DFT results

According to PET-OMAD-S (machine-learned potential), wurtzite AlSb [P63mc] has an average volume per atom of 29.1 Å^3/atom. Experimentally, AlSb (F-43m) has a volume of 28.86 Å³/atom (diffraction). According to PBE+D3(BJ), Hf₂ZrS₆ [No. 164] (shear strain of +1.5% between the [112̄0] and [11̄00] directions) has a ⟨d_NN⟩ of 2.540 angstrom, a minimum distance from S to its nearest neighbors of 2.538 angstrom and a distance from sulfur to the furthest atom in its first coordination sphere of 2.557 angstrom. According to PBE, V3Al2C [P4132] has a lattice parameter a of 6.673 angstrom. According to PBEsol, Ba3ZrTi2O9 [Cmm2] (-0.8% biaxial strain in the (100) plane) has a distance from barium to the furthest atom in its first coordination sphere of 2.962 angstrom and a (100) out-of-plane strain of 0.472 %. According to PET-OMat-S (machine-learned potential), GeSi3C4 [P3m1] has an average volume per atom of 10.9 Å^3/atom. According to PBEsol, CoTi [No. 221] (external pressure of 6 GPa) has a lattice parameter a of 2.903 angstrom, a D_calc of 7.250 g cm⁻³, a ⟨d_NN⟩ of 2.514 angstrom and an average of the 8 shortest interatomic distances from the Ti site of 2.514 angstrom. Experiment gives CoTi (Pm-3m) at ambient pressure a = 2.986 Å (powder, X-ray diffraction). According to r2SCAN+D3(BJ), Sn5CdO6 [P4mm] (on the lattice of Sn5ZnO6) has a ⟨d_NN⟩ of 2.203 angstrom and an average of the 4 shortest interatomic distances from the Cd site of 2.202 angstrom. According to MACE-MPA-0 (machine-learned potential), Ba₂YCu₅S₆ [No. 12] has a shear modulus (VRH average) of 28.88 GPa and an aggregate Young's modulus Y (VRH) of 72.86 GPa. At the PBEsol level, P₂Se₅ (diphosphorus pentaselenide) [No. 43] shows a calculated energy gap of 0.47 eV. According to HSE06, Nb₂S₅ [No. 55] has a calculated direct gap E_g,dir of 0.953 eV. According to PBE, InAlAsSb [No. 160] (at the lattice parameters of InAlPSb) (remark: doubtful) has an electronic density of states near the Fermi level (within about 0.2 eV) of 0.044 states/eV per atom. According to PBEsol, TaSiC₂ [No. 186] (biaxially strained by +2.25% in the (0001) plane) has an electronic density of states near the Fermi level (within about 0.2 eV) of 0.340 states/eV per atom, an E_strained − E_unstrained of 14.82 meV/atom and an average of the two in-plane principal stresses (tension taken as positive) of 9.013 GPa. According to r2SCAN, Sr2HfTiO6 [P4/mmm] (-0.5% uniaxial strain along [100]) has a cell length c of 4.034 angstrom, a D_calc of 6.415 g cm⁻³, a ⟨d_NN⟩ of 2.141 angstrom, a minimum distance from O to its nearest neighbors of 1.946 angstrom, a distance from oxygen to the furthest atom in its first coordination sphere of 2.049 angstrom and an average transverse strain of 0.126 %. At the r2SCANh level, GaAl₂P₂As [No. 156] shows a calculated energy gap of 1.99 eV. According to r2SCAN, In4Ga2P3As3 [Cm] (-1% uniaxial strain along [001]) has a distance from phosphorus to the furthest atom in its first coordination sphere of 2.583 angstrom and an average transverse strain of 0.342 %. According to PBE, ZrTaGe₂ [No. 25] (at the lattice parameters of ZrTaSi₂) has a ⟨d_NN⟩ of 2.668 angstrom and an average of the 12 shortest interatomic distances from the Ge site of 2.916 angstrom. At the r2SCAN level, Y₂Re₄SiGeC₂ [No. 38] (remark: doubtful: the average over energy may be far from the value at the Fermi level itself, and can even change the other way) shows an electronic density of states near the Fermi level (within about 0.2 eV) of 0.474 states/eV per atom. At the PBEsol level, AsNi2SbO6 [R3m] (on the lattice of AsMn2SbO6) shows a net magnetic moment μ of 0.20 μB/atom. At the PW91 level, PbGe₃Si₂N₈ [No. 6] (-3.6% strain along [010], no Poisson relaxation) (remark: doubtful) shows a harmonic average of the effective mass of holes over crystal directions of 1.835 m₀. According to r2SCAN, antifluorite Li2Te [Fm-3m] (at 1.5 GPa) has an electron effective mass m* of 0.34 m₀. At the PBE level, HfZrSi₂O₈ [No. 119] (uniaxial strain ∥ [100]: -1.6%) shows a calculated energy gap of 4.64 eV. According to PBE+U, Nb₂WMoO₈ [No. 12] has a calculated energy gap of 0.00 eV. According to PBE+D3(BJ), BiAlO₃ [No. 156] has a D_calc of 7.124 g cm⁻³, a ⟨d_NN⟩ of 2.011 angstrom, a lattice parameter a of 3.333 angstrom, a cell length c of 6.881 angstrom and an average of the 6 shortest interatomic distances from the Bi site of 2.362 angstrom. As measured, BiAlO3 (perovskite, R3c) has a density of 8.201 g/cm³ (from unit-cell volume). At the rev-vdW-DF2 level, AlBN2 [P-6m2] shows an electron effective mass m* of 0.67 m₀. At the LDA level, zinc-blende GaAs [F-43m] (+2% biaxial strain in the (001) plane, other dimensions held) shows an E_strained − E_unstrained of 8.810 meV/atom and an average of the two in-plane principal stresses (tension taken as positive) of 3.040 GPa. At the r2SCAN level, hexagonal close-packed nickel shows an electronic density of states near the Fermi level (within about 0.2 eV) of 1.428 states/eV per atom, a spin polarisation of the electronic states near the Fermi level of -80.10 % and a maximum local spin moment of 0.807 μ_B. In the lab, Ni (fcc, Fm-3m) shows an ordered moment of 0.6 μB (for Ni, 0 K, neutron diffraction). At the MACE-MPA-0 (machine-learned potential) level, heazlewoodite (nickel subsulphide) (biaxially strained by +3% in the (0001) plane) shows a lowest optical phonon frequency at Γ (imaginary shown as negative) of 123.6 1/cm. At the r2SCAN level, HfTi3Si4 [P21/m] shows a lattice parameter a of 5.059 angstrom, a lattice parameter b of 3.667 angstrom, a cell length c of 13.23 angstrom, a D_calc of 5.880 g cm⁻³, a ⟨d_NN⟩ of 2.501 angstrom and a β (conventional cell) of 90.44 deg. At the HSE06@PBE level, berlinite aluminum orthophosphate [No. 152] (shear strain of +2.4% between the [11̄00] and [112̄0] directions) shows a calculated energy gap of 7.45 eV. Experimentally, unstrained AlPO4 (phase not stated) has an optical gap of 8.1 eV. According to rev-vdW-DF2, P₄NI [No. 156] has a formation energy of 0.27 eV/atom. According to MACE-MPA-0 (machine-learned potential), AuAlTi₂O₆ [No. 25] has a lowest optical phonon frequency at Γ (imaginary shown as negative) of -155.0 1/cm. At the PBE level, Mo₂Ir₂NiSi₄ [No. 156] (at the lattice parameters of Mo₂Co₂NiSi₄) shows an electronic density of states near the Fermi level (within about 0.2 eV) of 0.450 states/eV per atom.